Computed values

Q: What does GGA-PBE give for Al$_2$AsP [#156]?
A: The theoretical E$_{gap}$ is 1.3 eV.

Task: estimate the SCAN result for PbTe$_3$Zr [#99] (remark: doubtful).
Answer: m$_e$* 0.52 m0

Q: What does r²SCAN give for CdI2-type hafnium disulfide (-1% (0001) biaxial strain)?
A: The theoretical E$_{gap}$ is 0.9 eV.
As measured, unstrained HfS2 (CdI2-type layered hexagonal, P-3m1) has a band gap of 2.01 eV (single crystal, 300 K, optical absorption).

Q: What does GGA-PBEsol give for trigonal tin zirconium rhenium selenide SnZrReSe<sub>6</sub> [P3m1] (remark: doubtful: it includes the strain energy of another functional's geometry)?
A: The heat of formation is -0.5 eV atom⁻¹.

Q: What does PBE+D3(BJ) give for GeN$_4$SiSn [#8] (remark: doubtful: it includes the strain energy of another functional's geometry)?
A: The heat of formation is -0.2 eV atom⁻¹.

Q: What does PBEsol+D3 give for SiO$_2$ (silica) [#15] (remark: doubtful: it relaxed to a cell whose proportions differ from the given one's by over 8%)?
A: The average volume per atom is 12 A^3/atom.
Experiment gives it a volume of 17.22 Å³/atom (diffraction).

Q: What does PBE+D3(BJ) give for Sr3Fe2O5Br2 [I4/mmm] (+2.25% uniaxial strain along [001])?
A: The net magnetization is 0.6 μ_B/atom.

Task: estimate the PET-OMAD-S (machine-learned potential) result for HfZr [#187] ((0001) biaxial strain, ε$_∥$ = -4.5%, ε$_⊥$ = 0).
Answer: E$_{strained}$ − E$_{unstrained}$ 61.72 meV per atom and average in-plane stress (tensile positive) -10.84 GPa

Q: What does GW (G0W0@PBE) give for AlAsB$_2$P$_2$ [#156] (+1.2% [0001] uniaxial strain)?
A: The theoretical direct band gap is 2.392 eV.

Q: What does GGA-PBE give for GaSb (gallium antimonide) [#186] (fixed InSb cell)?
A: The bulk modulus K is 15 GPa.
Measurements on unstrained GaSb (4-coordinated, F-43m) find a bulk modulus of 56.1 GPa.

Q: What does DFT-LDA give for CoFe [#11] (remark: doubtful: it includes the strain energy of another functional's geometry)?
A: The heat of formation is 0.1 eV atom⁻¹.

Q: What does GGA-PBE give for C$_2$N$_4$NbTa$_4$V [#156]?
A: The heat of formation is -0.8 eV atom⁻¹.

Task: estimate the GGA-PBEsol result for AlGaO$_3$ [#148] (+1.5% (0001) biaxial strain).
Answer: a-axis lattice constant 4.960 Å, length of lattice vector c 13.14 Å, calculated density 5.152 g/cm^3, mean nearest-neighbour (NN) spacing 1.901 Å, shortest Al nearest-neighbour distance 1.894 Å and maximum first-shell Al–neighbour separation r$_{max}$ 1.974 Å

Q: What does GGA-PBEsol give for NbRh$_4$Ti [#216] (fixed TiNbCo$_4$ cell)?
A: The mean nearest-neighbour (NN) spacing is 2.463 Å and the avg. NN distance at the Rh site (6 neighbors) is 2.332 Å.

Task: estimate the GGA-PBEsol result for AuIn$_3$ [#136].
Answer: density of states within about 0.4 eV of the Fermi energy 0.427 states/eV per atom

Task: estimate the rev-vdW-DF2 result for MoO$_6$W [#6] (+1% (001) biaxial strain).
Answer: E$_{strained}$ − E$_{unstrained}$ 2.184 meV per atom and average in-plane stress (tensile positive) 2.848 GPa